La2Sb (I4/mmm): calculated and measured properties

Band gap: calculated: r2SCAN meta-GGA 0.00 eV; PW91 0.00 eV; SCAN 0.00 eV; DFT (PBE) 0.00 eV; revPBE 0.00 eV; HSE06 hybrid DFT 0.00 eV; DFT (PBEsol) 0.00 eV; AM05 0.00 eV; vdW-DF2 0.00 eV; WC 0.00 eV; LDA (VWN) 0.00 eV; DFT-LDA 0.00 eV; BLYP 0.00 eV; r2SCAN+rVV10 0.00 eV | measured: 0 eV (a metal, no gap)
Lattice constant c: calculated: DFT (PBE) 18.22 Å; DFT (PBEsol) 18.01 Å; r2SCAN meta-GGA 18.3 Å; DFT-LDA 17.94 Å | measured: 18.098 Å (diffraction)
Volume: calculated: PW91 33.46 Å³/atom; PET-OMAD-S (machine-learned potential) 31.71 Å³/atom; revTPSS 31.97 Å³/atom; PET-OMat-S (machine-learned potential) 32.93 Å³/atom; r2SCAN meta-GGA 33.03 Å³/atom; SevenNet-0 (machine-learned potential) 32.88 Å³/atom; vdW-DF2 36.43 Å³/atom; DFT (PBEsol) 31.38 Å³/atom; PET-MAD-S 1.6 (machine-learned potential) 32.83 Å³/atom; DFT (PBE) 32.94 Å³/atom; r2SCAN+rVV10 32.49 Å³/atom; MACE-MPA-0 (machine-learned potential) 32.86 Å³/atom; WC 32.03 Å³/atom | measured: 32.32 Å³/atom (diffraction)